{"formula": "Ti2O2N(0001) surface", "sg": "P-3m1, trigonal", "xc": "DFT-r2SCAN", "E_vac − E_F [eV]": 5.57}
{"formula": "Ba3ScNb3O12", "sg": "R-3m", "xc": "DFT-HSE06", "net spin moment [Bohr magnetons per atom]": 0.00}
{"formula": "RbIrGe", "sg": "P4/nmm, tetragonal", "xc": "DFT-r2SCAN", "B_0 [GPa]": 12}
{"formula": "Ag2CdSiSeS3", "sg": "Cm", "xc": "DFT-HSE06", "net spin moment [Bohr magnetons per atom]": 0.00}
{"formula": "Co5Ge", "sg": "Cmme, orthorhombic", "xc": "DFT-r2SCAN", "ΔE_f [eV per atom]": 0.03}
{"formula": "BaLa3Ga4", "sg": "Pmmn, orthorhombic", "xc": "r2SCAN+rVV10", "ΔE_f [eV per atom]": -0.62}
{"formula": "CsAuSn15Te15", "sg": "P1, triclinic", "xc": "DFT-r2SCAN", "V/N [Å^3/atom]": 33.5}
{"formula": "Al4Si3O12", "sg": "I-42d, tetragonal", "case": "interstitial Cu atom", "xc": "the study of a defect (r2SCAN, against HSE06's band edges, with one trapped carrier's self-interaction removed)", "defect formation energy at mid-gap under the most favorable growth conditions [eV]": 1.88, "Cu_i formation energy (E_F at midgap, elemental Cu reference) [eV]": 1.88}
{"formula": "Zr2Ge3(001) surface", "sg": "Pmmn, orthorhombic", "case": "slab: large", "xc": "RPBE", "E_ad of H using RPBE [eV]": -0.06, "adsorption energy of OH calculated with the RPBE functional [eV]": 0.13, "DFT-RPBE adsorption energy of atomic hydrogen minus that of OH [eV]": -0.18}
{"formula": "Sb2O3", "sg": "P21/c, monoclinic", "expt.": "Sb2O3 (phase not stated): cohesive energy 4.14 eV per atom (heats of formation); Sb2O3 (valentinite, Pccn): density 5.7 g/cm³", "xc": "DFT-r2SCAN", "mass density [g cm⁻³]": 5.30, "E_compound − E_competing phases [meV per atom]": 18, "cohesion energy [eV per atom]": 4.11}
{"formula": "W3Al2Si4", "sg": "C2", "case": "(20-1) surface", "xc": "DFT-r2SCAN", "E_vac − E_F [eV]": 4.51}
{"formula": "VO(PO4)", "sg": "P4/n, tetragonal", "xc": "DFT-HSE06", "calculated bandgap [eV]": 3.67}
{"formula": "Sr6Mg2Sb2Te5", "sg": "P-3m1, trigonal", "xc": "r2SCAN+rVV10", "net spin moment [Bohr magnetons per atom]": 0.00}
{"formula": "CsCa3O", "sg": "P4mm, tetragonal", "xc": "DFT-r2SCAN", "net spin moment [Bohr magnetons per atom]": 0.00}
{"formula": "CaGe", "sg": "Cmcm, orthorhombic", "xc": "DFT-r2SCAN", "ΔE_f [eV per atom]": -0.74}
{"formula": "Ni15MnO16", "sg": "P-1, triclinic", "xc": "r2SCAN+U", "calculated bandgap [eV]": 2.53}
{"formula": "Y2Pd6B", "sg": "P4/mmm, tetragonal", "xc": "DFT-r2SCAN", "V/N [Å^3/atom]": 16.3}
{"formula": "Nb2Ni3Pd3", "sg": "P21/m", "case": "(001) surface, slab: large", "xc": "learned potential, on a structure that it relaxed and DFT didn't", "ΔE_C* (MLFF energy and relaxation, not DFT-relaxed) [eV]": 3.22, "ΔE_O* (MLFF energy and relaxation, not DFT-relaxed) [eV]": -0.66, "adsorption energy of C relative to that of O from a machine-learned potential, on a structure relaxed with that potential rather than DFT [eV]": 3.88}
{"formula": "MgBe3Te4", "sg": "P-4m2", "case": "interstitial H", "xc": "the study of a defect (r2SCAN+rVV10, against HSE06's band edges)", "defect formation energy at mid-gap under the most favorable growth conditions [eV]": 1.46}
{"formula": "HgTi2O5", "sg": "Cmcm, orthorhombic", "xc": "DFT-r2SCAN", "mass density [g cm⁻³]": 6.14, "E_compound − E_competing phases [meV per atom]": 101, "cohesion energy [eV per atom]": 5.50}
{"formula": "Mg2Ti3O8", "sg": "P4332, cubic", "xc": "DFT-r2SCAN", "mass density [g cm⁻³]": 3.56, "E_compound − E_competing phases [meV per atom]": 39, "cohesion energy [eV per atom]": 6.32}
{"formula": "Mn4N3", "sg": "I4/mmm, tetragonal", "xc": "DFT-r2SCAN", "B_0 [GPa]": 140}
{"formula": "SiH", "sg": "P-3m1, trigonal", "expt.": "volume 17.15 Å³/atom (diffraction)", "xc": "r2SCAN+rVV10", "V/N [Å^3/atom]": 16.2}
{"formula": "Ir9Pt12Cu2Zn4", "sg": "P-31m", "xc": "DFT (LDA)", "ΔE_f [eV per atom]": -0.16}